With DFT (PBEsol), we obtain for Ba₂BiI (R3̄m, no. 166) a wavenumber of the lowest-lying optical phonon at the Brillouin zone centre (negative if imaginary) of 53.72 cm-1. Calculations on S substituting for O (site 3 of 3) in NaPb2O6I (P21/c) (1 in 24) with HSE06 hybrid DFT yield a substitutional energy of 2.4 eV. Calculations on CsRbNb2N4 (F-43m) with DFT-LDA yield an average electron effective mass of 0.33 m0. Calculations on Cu₃Ge₂Sc₃Si(101̄0) surface (P6̄2m, no. 189) (thickness t = 16.7 Å) with DFT-LDA (remark: doubtful: it includes the strain energy of another functional's geometry) yield a γ_surf of 2.0 J/m^2. With DFT-LDA, we obtain for a neutral Sn-on-Ge antisite defect (site 2 of 6) in ordered Sn₀.₂₅Ge₀.₇₅ (P3m1, no. 156) (tin-rich, 32 atoms/cell) a formation energy of 0.2 eV. With HSE06 hybrid DFT, we obtain for a substitutional Zn impurity at the Ga site in Al₃GaP₃Sb (P3m1, no. 156) (1 out of 4) (remark: doubtful) a calculated width of the largest electronic gap close to E_F of 0.824 eV, a total spin moment m_s of the cell of 0.000 μ_B and a maximum site-projected spin moment of 0.000 μ_B. Calculations on Si substituting for Pt in L12 MnPt3 (Pm-3m) (1 in 24) with HSEsol (remark: doubtful: the cells may be in different spin or electronic states, so their differences needn't come from the stated change) yield a total spin moment m_s of the cell of 37.73 μ_B. Calculations on a neutral vacancy on the Ge sublattice (site 2 of 3) in Ge₃Sc (Cmcm, no. 63) (32-atom host supercell) with r2SCAN meta-GGA yield a DOS near E_F (about ±0.4 eV) of 0.365 states/eV per atom. Calculations on CuNbSe₂(112̄0) surface (P6₃mc, no. 186) (thickness t = 7.0 Å) with BEEF-vdW yield a DOS near E_F (about ±0.2 eV) of 0.249 states/eV per atom. Calculations on a substitutional Sn impurity at the Te site in wurtzite CdTe (1 out of 18) with DFT (PBEsol) (remark: doubtful) yield a total spin moment m_s of the cell of 0.249 μ_B and a maximum site-projected spin moment of 0.048 μ_B. Calculations on B₃Ba₂LiN₆Sr₂ (Fmmm, no. 69) with DFT (PBEsol) yield an enthalpy of formation of -1.1 eV per atom. With DFT (PBEsol), we obtain for Pd₂PrSi₂ (I4/mmm, no. 139) (remark: not the ground state) a unit-cell parameter a of 4.132 angstrom, a lattice parameter c of 10.01 angstrom, a mass per unit volume of 7.970 g/cm^3, an average nearest-neighbor distance of 2.550 angstrom and a shortest interatomic distance d_min of 2.345 angstrom. As measured, it has a = 4.223, c = 9.874 Å (ThCr2Si2-type tetragonal, powder X-ray diffraction). Calculations on a substitutional F impurity at the O site (4-fold site) in La₂O₆PdSc (C2/m, no. 12) (1 out of 18) with SevenNet-0 (machine-learned potential) yield a substitutional energy of -1.4 eV. With DFT (PBEsol), we obtain for the (11-20) surface of Cr4AuGaC2 (P-6m2) (5.7 Å film) a magnetization M of 0.6 Bohr magnetons per atom. With r2SCAN meta-GGA, we obtain for neutral Cu in an interstitial position in B₂Ga₂InSb₅ (Cm, no. 8) (30-atom host supercell) a DOS near E_F (about ±0.4 eV) of 0.181 states/eV per atom. With r2SCAN meta-GGA, we obtain for GaLaO₄Sr(100) surface (I4mm, no. 107) (thickness t = 5.8 Å) an ionization potential of 4.4 eV. With r2SCAN meta-GGA, we obtain for Cd₃SSe₂(010) surface (Cc, no. 9) (thickness t = 19.1 Å) a γ_surf of 0.4 J/m^2. With HSE06 hybrid DFT, we obtain for a neutral Ga-on-Al antisite defect (site 2 of 2) in Al₂Ga₆P₅Sb₃ (R3m, no. 160) (48-atom host supercell) a calculated width of the largest electronic gap close to E_F of 0.308 eV and a calculated energy gap between occupied and unoccupied states of 0.308 eV. Calculations on a substitutional Mg impurity at the W site in Ba₂O₅W (Pnma, no. 62) (1 out of 4) with DD-r²SCANH (remark: doubtful) yield a calculated width of the largest electronic gap close to E_F of 1.450 eV. In the lab, undoped Ba2O5W (Pnma) shows a band gap of 3.9 eV (powder, UV-vis diffuse reflectance). With DFT-LDA, we obtain for a neutral S-on-Se antisite defect in a sheet of SSeSn (24-atom supercell, elemental reference states) a formation energy of -0.3 eV. With DFT (PBEsol), we obtain for Co₄Ni(010) surface (Immm, no. 71) (thickness t = 7.0 Å) a workfunction of 4.8 eV. Calculations on Rh3Bi2Se2 (C2/m) with HSE06 hybrid DFT yield an enthalpy of formation of -0.5 eV per atom. With HSE06 hybrid DFT, we obtain for ordered Ba₀.₂Sr₀.₈O(010) surface (C2/m, no. 12) (thickness t = 7.3 Å) a calculated bandgap energy of 2.8 eV. Calculations on a substitutional Sn impurity at the Tl site in F₆NaRb₂Tl (Fm3̄m, no. 225) (1 out of 4) with optB88-vdW (remark: doubtful) yield a total spin moment m_s of the cell of 0.294 μ_B and a maximum site-projected spin moment of 0.038 μ_B. With r2SCAN meta-GGA, we obtain for CoNi₅(001) surface (P2/m, no. 10) (thickness t = 6.0 Å) a workfunction of 4.8 eV. With DFT (PBEsol), we obtain for a neutral Co-on-Ni antisite defect (next to 4 Co and 8 Ni) in CoNi₃Pt (I4mm, no. 107) (25-atom supercell, elemental reference states) a formation energy of -0.1 eV. Calculations on Br₆Hg₂NaRb(112̄0) surface (R3̄, no. 148) (thickness t = 10.7 Å) with HSE06 hybrid DFT (remark: doubtful: the cells may differ in a second way, such as a distortion that only some of them made, so their differences needn't come from the stated change) yield a calculated bandgap energy of 3.8 eV. Calculations on a neutral vacancy on the K sublattice (site 2 of 2) in Ag₂BiK₄Sb (Amm2, no. 38) (32-atom supercell, elemental reference states) with DFT (PBEsol) yield a formation energy of 1.7 eV. Calculations on AlMn₂O₆(101̄0) surface (P3̄1m, no. 162) (thickness t = 12.2 Å) with HSE06 hybrid DFT (remark: doubtful: it includes the strain energy of another functional's geometry) yield a γ_surf of 1.7 J/m^2. Calculations on the (11-20) surface of Co3Al4 (R3m) (4.1 Å film) with DFT (PBEsol) yield a γ_surf of 1.8 J/m^2. With HSE06 hybrid DFT, we obtain for Pd₃Si₄ (C2/m, no. 12) a calculated bandgap energy of 0.0 eV. With r²SCAN+D3(BJ), we obtain for a substitutional F impurity at the O site in OY₄ (Pm3̄m, no. 221) (1 out of 8) a substitutional energy of 0.6 eV.